Calculated properties

compound & symmetry & system & method & remark & result & observed \\
\hline
H2InCl5 & P1 & - & GAM & doubtful & hole effective mass (harmonic mean over directions) 2.791 m0 & - \\
ordered Sn0.5Si2.5N4 & Pm, No. 6 & +2.25% [010]/[001] shear strain & r2SCAN & - & hole effective mass (harmonic mean over directions) 1.220 m0; median of the optical transition energies 9.905 eV; energy relative to the unstrained structure 1.638 meV per atom; shear stress σ_s 2.052 GPa & - \\
In6WO12 & R-3, No. 148 & +1.8% [1-100]/[0001] shear strain & mBJ & doubtful & hole effective mass (harmonic mean over directions) 2.474 m0 & - \\
C18H10Cl2O2S2 & P-1, No. 2 & at 3 GPa & LDA & doubtful & hole effective mass (harmonic mean over directions) 3.088 m0 & - \\
Hg2Mg3Se5 & R3m & - & PBEsol+D3 & - & hole effective mass (harmonic mean over directions) 0.150 m0 & - \\
Zn4HgSeTe4 & P1, No. 1 & +0.8% isotropic strain within the (001) plane & r2SCAN & - & hole effective mass (harmonic mean over directions) 0.195 m0; energy relative to the unstrained structure 0.826 meV per atom; average in-plane stress (tensile positive) 0.618 GPa & - \\
chalcopyrite copper gallium ditelluride & - & under uniaxial strain of +3% in the [100] direction, other dimensions fixed & r2SCAN & - & hole effective mass (harmonic mean over directions) 0.158 m0; energy relative to the unstrained structure 5.894 meV per atom; σ (uniaxial, tension positive) 2.260 GPa & CuGaTe2 (I-42d): hole mass 0.65 m_e (powder, doped, 300 K, density-of-states mass from measured Seebeck and Hall data) \\
CClN & I4mm, No. 107 & - & rVV10 & doubtful & hole effective mass (harmonic mean over directions) 1.580 m0 & - \\
tetrabromosilane & I-43m, No. 217 & at 2 GPa & PBEsol+D3(BJ) & - & hole effective mass (harmonic mean over directions) 1.135 m0 & - \\
CdHgZn2Te4 & Aem2, No. 39 & Cm atomic arrangement with 62% mixed pairs & r2SCAN & - & hole effective mass (harmonic mean over directions) 0.183 m0; E − E(Pm order, 46% unlike pairs) -2.162 meV per atom & - \\
InAl5As3P3 & P3m1, No. 156 & - & PBEsol & - & hole effective mass (harmonic mean over directions) 0.279 m0; polycrystalline shear modulus in the Voigt-Reuss-Hill approximation 39.36 GPa; isotropic Young's modulus in the Voigt–Reuss–Hill (VRH) scheme 100.6 GPa; elastic constant C11 135.6 GPa; elastic constant C12 49.21 GPa & - \\
Sr3Ga2O6 & R-3c, No. 167 & - & PBEsol & doubtful & hole effective mass (harmonic mean over directions) 3.468 m0 & - \\
C6H5NO3 & P2_1/m, No. 11 & at 1 GPa & optB86b-vdW & - & hole effective mass (harmonic mean over directions) 2.301 m0 & - \\
KLiZn3O4 & Cm, No. 8 & +1.5% (001) biaxial strain, out-of-plane dimension fixed & LDA & - & hole effective mass (harmonic mean over directions) 1.078 m0 & - \\
Al3SbO7 & R3m, No. 160 & - & PBEsol & - & hole effective mass (harmonic mean over directions) 2.399 m0; polycrystalline shear modulus in the Voigt-Reuss-Hill approximation 66.01 GPa; isotropic Young's modulus in the Voigt–Reuss–Hill (VRH) scheme 169.7 GPa; elastic constant C11 242.8 GPa; elastic constant C12 119.7 GPa & - \\
Y3ScO6 & R3, No. 146 & +0.8% [0001] uniaxial strain & AK13 & doubtful & hole effective mass (harmonic mean over directions) 2.765 m0 & - \\
cubic Hf3N4 & I-43d & - & PBEsol & - & hole effective mass (harmonic mean over directions) 0.583 m0 & - \\
TaNb2PO10 & Cm, No. 8 & at 8 GPa & PBEsol & - & hole effective mass (harmonic mean over directions) 2.194 m0 & - \\
ordered GeSe0.5Te0.5 & Pmn2_1, No. 31 & - & LDA & - & hole effective mass (harmonic mean over directions) 0.232 m0 & - \\
Ag2CdBr2I2 & P1, No. 1 & - & optB88-vdW & - & hole effective mass (harmonic mean over directions) 0.644 m0 & - \\
Na4ZnSb2 & R-3m, No. 166 & - & vdW-DF-cx & - & hole effective mass (harmonic mean over directions) 0.592 m0 & - \\
MgSb4O8 & P-1, No. 2 & - & WC & - & hole effective mass (harmonic mean over directions) 1.529 m0 & - \\
CsFeF6 & R-3m, No. 166 & - & PBEsol & - & hole effective mass (harmonic mean over directions) 5.140 m0; polycrystalline shear modulus in the Voigt-Reuss-Hill approximation 5.97 GPa; isotropic Young's modulus in the Voigt–Reuss–Hill (VRH) scheme 15.86 GPa; elastic constant C11 27.64 GPa; elastic constant C12 11.61 GPa; elastic constant C13 6.46 GPa & - \\
K2CdCl4 & C2/m, No. 12 & - & LDA & doubtful & hole effective mass (harmonic mean over directions) 1.248 m0 & - \\